Computed values

orthorhombic ErTeBr [Pmmn], on the lattice of ErSeBr
functional: rVV10
average distance from each atom to its closest neighbor: 2.841 Å
average distance from the Te site to its 4 nearest neighbors: 3.034 Å

monoclinic Sc2As2Se3Te3 [Pm], at 4 GPa
functional: SCAN
calculated lowest direct bandgap: 0.368 eV

triclinic C9H7N5 [P-1], at 4.5 GPa
functional: rVV10
remark: doubtful: the cell isn't fully relaxed
calculated band-gap energy: 3.3 eV

monoclinic Mg4SnTe4Se [Cm]
functional: hybrid DFT (HSE06)
calculated lowest direct bandgap: 2.180 eV

rhombohedral Zr2CoNiSi2 [R-3m]
functional: hybrid DFT (HSE06)
atomic volume: 17 Å^3/atom

monoclinic Sr2MnWO6 [P21/c], +2.4% biaxial strain in the (100) plane, other dimensions held
functional: PBEsol0
remark: not the ground state
largest on-site spin moment: 4.455 μ_B
measured: unstrained Sr2MnWO6 (P21/c): ordered moment = 4.54 μB (for Mn, 2.4 K, neutron powder diffraction)

tetragonal Y5AgSe8 [I-4]
functional: mBJ
m_e*: 1.02 m0

rhombohedral B3Al5As3Bi5 [R3m]
functional: DFT-PBEsol
formation energy from the elements: 0.3 eV/atom

tetragonal Sr3Ti2O7 [I4/mmm], on the lattice of Sr3Ge2O7
functional: hybrid DFT (HSE06)
calculated lowest direct bandgap: 3.800 eV

orthorhombic Ag2O3 [Fdd2], -2% biaxial strain in the (100) plane
functional: OFR2
calculated band-gap energy: 0.5 eV

RuAl2 [I4/mmm], -1% uniaxial strain along [110]
functional: PET-OMAD-S+D3(BJ) (machine-learned potential)
strain energy: 1.118 meV/atom
longitudinal stress in uniaxial tension (+) or compression (−): -2.822 GPa

CoFe8Ni3 [P2/m]
functional: DFT-PBEsol
average distance from the Ni site to its 12 nearest neighbors: 2.537 Å

tetragonal TiNiCo6 [P4/mmm], P4/mmm order with 67% unlike pairs
functional: EAM (force field)
atomic volume: 12 Å^3/atom

antiperovskite Ca3SnO [Pm-3m], -1.5% biaxial strain in the (110) plane
functional: DFT (r2SCAN)
remark: doubtful: the gap is so narrow that the bands may be crossed or inverted
calculated lowest direct bandgap: 0.026 eV

orthorhombic Cs2Rh2NiS4 [Cmme]
functional: hybrid DFT (HSE06)
calculated band-gap energy: 0.6 eV

full-Heusler VFe2Al, +1% biaxial strain in the (001) plane
functional: DFT-PBEsol
DOS within ~0.2 eV of E_F: 0.109 states/eV per atom
strain energy: 3.354 meV/atom
avg. in-plane stress (+ = tension): 4.811 GPa